With DFT-PBEsol, we obtain for the (100) surface of ZrAu2 (I4/mmm) (5.3 Å film) a theoretical VBM–CBM gap of 0.00 eV. With HSE06+BSE, we obtain for Cd1 Na2 S3 Se1 Si1 (Cm, no. 8) a binding energy of the lowest Q = 0 exciton of 0.476 eV, a lowest bright exciton energy of 3.176 eV and a refractive index at λ = 589 nm from the Bethe–Salpeter equation of 2.536. With LAK, we obtain for the (110) surface of potassium barium antimonide KBaSb (F-43m, no. 216) (8.6 Å thick layer) a conduction band minimum below the vacuum level of 2.36 eV. With hybrid DFT (HSE06), we obtain for a neutral S vacancy defect (Vac_S) (site 4 of 4) in beryllium mercury sulfide BeHg3S4 (Cm, no. 8) (supercell size: 32 atoms) a theoretical largest energy gap near the Fermi level of 2.026 eV and a theoretical occupied-unoccupied gap of 2.026 eV. With OFR2, we obtain for Ta substituting for Ti in L12 TiCo3 (Pm-3m) (1 in 8) a density of states within about 0.4 eV of the Fermi energy of 1.025 states/eV per atom, a spin polarization around the Fermi energy of -64.05 %, a net μ_spin per cell of 20.98 μ_B and a maximum atom-resolved spin moment of 1.147 μ_B. With r2SCAN+rVV10, we obtain for K3ScF6 (C2/m) (remark: doubtful) a hole conductivity effective mass (directional harmonic mean) of 6.549 m_e. With DFT (LDA), we obtain for a neutral In vacancy (next to 1 In and 3 Se) in InGaSe2 (P-6m2) (48-atom cell) (remark: doubtful) a net μ_spin per cell of 0.333 μ_B and a maximum atom-resolved spin moment of 0.033 μ_B. With DFT (r2SCAN), we obtain for a (110) film of GdCu (about 12 Å thick) a density of states within about 0.2 eV of the Fermi energy of 0.929 states/eV per atom, a spin polarization around the Fermi energy of 17.71 % and a maximum atom-resolved spin moment of 7.337 μ_B. Calculations on S2 Se1 Y4 (11-20) (R-3m, no. 166) (5.8 Å thick layer) with BEEF-vdW yield a work function of 3.08 eV. With DFT (LDA), we obtain for a (100) slab of MgAg2Cu intermetallic (t_film ≈ 10 Å, surface ∥ parent {110}_tet, Au replacing the outermost Ag) a density of states within about 0.2 eV of the Fermi energy of 0.350 states/eV per atom. Calculations on the rubidium dysprosium oxide RbDyO2 (R-3m, no. 166) with DFT-PBEsol yield a cell volume per atom of 16.7 Å^3/atom. Experiment gives it a volume of 16.96 Å³/atom (diffraction). With DFT (LDA), we obtain for the (100) surface of zirconium cobalt phosphide ZrCo2P2 (I4/mmm, no. 139) (5.5 Å thick layer) (remark: doubtful: it includes the strain energy of another functional's geometry) a specific surface energy of 2.48 J m-2.